| compound | space group | case | functional | calculated bandgap energy [eV] | expt. |
|---|---|---|---|---|---|
| cubic perovskite strontium tin oxide | - | same cell size and shape as CaSnO3 | HSE06@PBE | 3.66 | SrSnO3 (Pnma): optical gap = 3.88 eV (298 K, direct allowed transition, undoped, UV-visible absorption) |
| trigonal Hg2PBr | No. 156 | same cell size and shape as Hg2AsBr | DFT (PBE) | 0.00 | - |
| Cs2Pb2Cl3Br3 | Pmmm | +2.4% uniaxial strain along [010], other dimensions held | HSE06@PBE | 2.10 | unstrained CsPbBr1.5Cl1.5 (alloy, Pnma): band gap = 2.72 eV |
| delafossite ScCuO2 | No. 166 | - | r2SCANh | 3.31 | optical gap = 3.88 eV (3-layer polytype, powder, UV-vis absorption spectra) |
| orthorhombic AgLi2F3 | No. 71 | at p = 4.5 GPa | HSE06+D3(BJ) | 3.53 | - |
| CdZn3O4 | Cm | +2% uniaxial strain along [100] | DFT (PBEsol) | 0.22 | CdZn3O4 (alloy, P63mc): band gap = 2.46 eV (film, near-band-edge luminescence) |
| rhombohedral ordered Mg0.2Zn0.8O | No. 160 | +1% isotropic strain within the (0001) plane | PBEsol0 | 3.29 | Mg0.2Zn0.8O (wurtzite, P63mc): band gap = 3.58 eV (film, 300 K, UV-Vis transmittance and reflectance) |
| YLuSi2O7 | C2 | +0.8% uniaxial strain along [001] | HSE06@PBE | 6.66 | - |